Calculated properties

monoclinic Ru$_3$Cr$_3$P$_2$ (Pm), lattice parameters set to Mo$_3$Ru$_3$P$_2$ values
functional: PBEsol
remark: doubtful
density of states within about 0.2 eV of the Fermi energy: 0.984 states/eV per atom
spin polarisation near the Fermi level: 0.97 %
max. atomic spin moment m$_s$: 1.957 Bohr magnetons

HgTe (P63/mmc)
functional: PBE+D3(BJ)
average Fermi velocity: 2.529 10⁵ m/s

B2 CoFe (Pm-3m)
functional: LDA
V/N: 10.6 Å³/atom
expt.: volume = 11.66 Å³/atom (diffraction)

monoclinic Ta$_5$HfC$_6$ (C2/m)
functional: SevenNet-0 (machine-learned potential)
remark: without LO-TO splitting
maximum zone-center phonon frequency (no LO-TO splitting): 635 cm^-1

monoclinic InAlN$_2$ (Cm)
functional: PBE
V/N: 13.1 Å³/atom

GaAl3O6 (R-3)
functional: r2SCAN
ΔE$_f$: -2.91 eV per atom

rhombohedral Zr$_2$Hf$_2$CN$_3$ (R-3m)
functional: PET-OMat-S (machine-learned potential)
Hill-averaged shear modulus G$_H$: 144.8 GPa
Hill Young's modulus E$_H$: 359.6 GPa
elastic tensor component C$_{11}$: 422.8 GPa
elastic tensor component C$_{12}$: 131.3 GPa
elastic tensor component C$_{13}$: 147.0 GPa
elastic tensor component C$_{33}$: 391.1 GPa

orthorhombic TaW$_2$ (Fmmm)
functional: PBEsol
ρ$_{calc}$: 18.70 g/cm3
average nearest-neighbour interatomic distance: 2.726 angstrom
cell length a: 3.185 angstrom
b: 4.528 angstrom
c: 13.51 angstrom
average distance from the Ta site to its 8 nearest neighbors: 2.776 angstrom

tetragonal Al$_2$NiRu (P4/mmm), -2% biaxial strain parallel to (001)
functional: r2SCAN
theoretical E$_{gap}$: 0.00 eV

Ba3SnTi2O9 (P4/mmm), +1.6% uniaxial strain along [001]
functional: PBE
CBM effective mass: 0.66 m0

hexagonal LiNa$_5$Se$_6$ (P-62m), under 4.5 GPa pressure
functional: PBEsol
cell length a: 7.479 angstrom
c: 5.291 angstrom
ρ$_{calc}$: 3.859 g/cm3
average nearest-neighbour interatomic distance: 2.651 angstrom
shortest center-to-vertex distance in the Se coordination polyhedron: 2.481 angstrom
longest Se bond length in the first coordination shell: 2.889 angstrom

ST12 elemental silicon
functional: r2SCAN
V/N: 18.4 Å³/atom
expt.: Si (Fd-3m): volume = 20.02 Å³/atom (diffraction)

W$_4$Te$_3$S$_5$, freestanding sheet
functional: PBEsol
theoretical E$_{gap}$: 0.00 eV

SnGeO4 (P-421m)
functional: MACE-MPA-0 (machine-learned potential)
ΔE$_f$: -1.77 eV per atom

cubic SiPd (F-43m)
functional: PBEsol
density of states within about 0.2 eV of the Fermi energy: 0.432 states/eV per atom
average Fermi velocity: 9.859 10⁵ m/s
elastic tensor component C$_{11}$: 99.12 GPa
elastic tensor component C$_{12}$: 111.6 GPa
elastic tensor component C$_{44}$: -13.66 GPa

trigonal Al$_2$GaIn$_3$P$_6$ (P3m1), shear strain of +1.12% between the [11-20] and [0001] directions
functional: LDA
reciprocal of the direction-averaged inverse hole effective mass: 0.238 m0
energy difference ΔE with respect to the unstrained lattice: 0.312 meV/atom
τ$_{shear}$: 0.398 GPa